Calculated properties

CuC2NH2Br (P-1), +2.4% biaxial strain in the (010) plane, other dimensions held by HSE06+D3(BJ) -> calculated VBM–CBM gap 2.2 eV
MgZn3SeTe3 (R3m) by PBEsol -> C13 29.25 GPa, C33 85.55 GPa, C44 17.19 GPa, ν_VRH 0.314, v_L (polycrystal) 3.877 km s⁻¹, speed of sound (shear waves, polycrystal) 2.021 km s⁻¹
VAl (No. 63) by PBEsol -> lowest zone-centre optic mode frequency (negative when imaginary) -78.31 cm-1
CaHfSe3 (No. 2) by r2SCAN -> atomic volume 27 A^3/atom
Mg4PdGa (No. 97) by r2SCAN -> crystallographic density D_x 3.948 g/cm³, average nearest-neighbor distance 2.739 Å, a-axis lattice constant 6.646 Å, cell length c 5.206 Å, mean distance between the gallium site and the 10 closest atoms 2.766 Å
B3 calcium oxide by HSE06 -> calculated VBM–CBM gap 4.7 eV [experiment: CaO (Fm-3m): band gap 6.9 eV (direct, from optical data)]
MgAlNS (No. 123) by PBEsol (remark: doubtful: the gap is so narrow that the bands may be inverted) -> electron effective mass 0.07 mₑ
gallium tantalate (GaTaO4) (No. 65) by PBEsol -> long-wavelength refractive index n_∞ averaged over polarisation directions 2.270
ZrV3CN3 (No. 38) by r2SCAN -> atomic volume 10 A^3/atom
CaPtP (P63/mmc) by revTPSS -> DOS near E_F (about ±0.2 eV) 0.480 states/eV per atom
Li5NBr2 (No. 71) by r2SCAN (remark: without LO-TO splitting) -> top zone-centre optical mode 655 cm-1
Tl2SiSe3 (No. 2) by SevenNet-0 (machine-learned potential) -> lowest zone-centre optic mode frequency (negative when imaginary) 19.13 cm-1
MgHgSn2As4 (No. 82) by HSEsol -> calculated VBM–CBM gap 0.5 eV
indium antimonide (InSb) by PET-MAD-S 1.6 (machine-learned potential) (remark: without LO-TO splitting) -> top zone-centre optical mode 176 cm-1 [experiment: highest zone-centre phonon 184.8 cm⁻¹]
chalcopyrite silver indium selenide (No. 122) by HSE06 -> a-axis lattice constant 6.169 Å, cell length c 11.89 Å, crystallographic density D_x 5.587 g/cm³, average nearest-neighbor distance 2.622 Å, min. Ag–1NN distance 2.675 Å, d_max from Ag to its first coordination shell 2.675 Å [experiment: a = 6.102, c = 11.69 Å (chalcopyrite, 298 K), density 5.8 g/cm³ (chalcopyrite)]
CaIrO3-type magnesium metagermanate by HSE06 -> crystallographic density D_x 5.309 g/cm³, average nearest-neighbor distance 1.924 Å, a-axis lattice constant 2.805 Å, unit-cell parameter b 9.337 Å, cell length c 6.923 Å, mean interatomic distance between germanium and its 6 nearest neighbouring atoms 1.900 Å [experiment: MgGeO3 (ilmenite, R-3): density 4.97 g/cm³]